AuBiMo2O6 in Pmm2
functional: DFT-PBEsol
density: 8.947 g/cc
mean nearest-neighbor separation: 2.053 Å
unit cell dimension a: 3.594 Å
unit-cell edge length b: 7.570 Å
c-axis length: 4.733 Å
Mo-site bond length averaged over the 5 nearest neighbours: 1.969 Å

MgAgAs-type SnAuLu
functional: DFT-PBEsol
density: 11.56 g/cc
mean nearest-neighbor separation: 2.840 Å
unit cell dimension a: 6.558 Å
Lu-site bond length averaged over the 4 nearest neighbours: 2.840 Å
experiment: a = 6.565 Å (X-ray diffraction)

Al$_{3}$B$_{3}$N$_{5}$As in Amm2
functional: DFT-r2SCAN
density: 3.105 g/cc
mean nearest-neighbor separation: 1.632 Å
unit cell dimension a: 5.257 Å
unit-cell edge length b: 2.685 Å
c-axis length: 19.58 Å
As-site bond length averaged over the 3 nearest neighbours: 2.621 Å

Ga$_{4}$As$_{2}$N$_{3}$Sb$_{3}$ in Cm
functional: DFT-r2SCAN
density: 5.668 g/cc
mean nearest-neighbor separation: 2.156 Å
unit cell dimension a: 19.38 Å
unit-cell edge length b: 3.116 Å
c-axis length: 8.178 Å
conventional unit-cell parameter β: 97.36 °

tantalum niobium carbide (Ta$_{2}$Nb$_{4}$C$_{3}$) in Cm
functional: DFT (LDA)
density: 10.51 g/cc
mean nearest-neighbor separation: 2.165 Å
unit cell dimension a: 11.18 Å
unit-cell edge length b: 3.088 Å
c-axis length: 7.263 Å
conventional unit-cell parameter β: 104.0 °

hafnium molybdenum niobium sulfide (HfMoNbS$_{6}$) in P3m1
functional: PBE+D3(BJ)
density: 5.512 g/cc
mean nearest-neighbor separation: 2.471 Å
unit cell dimension a: 3.379 Å
c-axis length: 17.05 Å
Mo-site bond length averaged over the 6 nearest neighbours: 2.444 Å

NbMo2ReS8 in P-6m2
functional: PBE+D3(BJ)
density: 5.732 g/cc
mean nearest-neighbor separation: 2.413 Å
unit cell dimension a: 3.203 Å
c-axis length: 23.73 Å
Nb-site bond length averaged over the 6 nearest neighbours: 2.444 Å

Ta3SnTe6 in P63/mcm
functional: DFT-PBE
density: 7.965 g/cc
mean nearest-neighbor separation: 2.842 Å
unit cell dimension a: 6.482 Å
c-axis length: 16.35 Å
Te-site bond length averaged over the 3 nearest neighbours: 2.812 Å

calcium titanium oxide (CaTiO$_{3}$) in P4mm
functional: DFT-PBE
density: 3.541 g/cc
mean nearest-neighbor separation: 1.962 Å
unit cell dimension a: 3.770 Å
c-axis length: 4.487 Å
Ca-site bond length averaged over the 4 nearest neighbours: 2.367 Å
experiment: CaTiO3 (orthorhombic, Pnma): density = 4.1 g/cm³

lead niobium tin oxide (Pb$_{2}$NbSnO$_{6}$) in P4/mmm
functional: DFT-PBEsol
density: 8.857 g/cc
mean nearest-neighbor separation: 2.182 Å
unit cell dimension a: 4.077 Å
c-axis length: 8.144 Å
Pb-site bond length averaged over the 12 nearest neighbours: 2.882 Å

Al$_{2}$In$_{4}$B$_{2}$Sb$_{3}$As$_{5}$ in Pm
functional: DFT-r2SCAN
density: 5.263 g/cc
mean nearest-neighbor separation: 2.381 Å
unit cell dimension a: 7.239 Å
unit-cell edge length b: 8.237 Å
c-axis length: 7.243 Å
conventional unit-cell parameter β: 111.4 °

ordered Cd$_{0.5}$Hg$_{0.5}$Se$_{0.5}$Te$_{0.5}$ in P3m1
functional: DFT-PBE
density: 6.476 g/cc
mean nearest-neighbor separation: 2.735 Å
unit cell dimension a: 4.550 Å
c-axis length: 7.431 Å
Hg-site bond length averaged over the 4 nearest neighbours: 2.788 Å

rock-salt YAs in Fm-3m
functional: DFT-PBEsol
density: 5.735 g/cc
mean nearest-neighbor separation: 2.873 Å
unit cell dimension a: 5.746 Å
As-site bond length averaged over the 6 nearest neighbours: 2.873 Å
experiment: density = 5.59 g/cm³ (cubic), a = 5.786 Å (NaCl type)

magnesium tin nitride (MgSnN$_{2}$) in P3m1
functional: DFT-PBE
density: 4.895 g/cc
mean nearest-neighbor separation: 2.069 Å
unit cell dimension a: 3.458 Å
c-axis length: 5.604 Å
mean first-shell distance at the Sn site: 2.016 Å

ordered CoCuIn$_{0.5}$Al$_{0.5}$ in P$\bar{6}$m2
functional: DFT-PBE
density: 7.933 g/cc
mean nearest-neighbor separation: 2.440 Å
unit cell dimension a: 4.248 Å
c-axis length: 5.179 Å
Al-site bond length averaged over the 11 nearest neighbours: 2.631 Å

ordered Rb$_{0.5}$K$_{0.5}$PbCl$_{3}$ in P4/mmm
functional: DFT (LDA)
density: 3.761 g/cc
mean nearest-neighbor separation: 2.972 Å
unit cell dimension a: 5.490 Å
c-axis length: 11.01 Å
K-site bond length averaged over the 12 nearest neighbours: 3.871 Å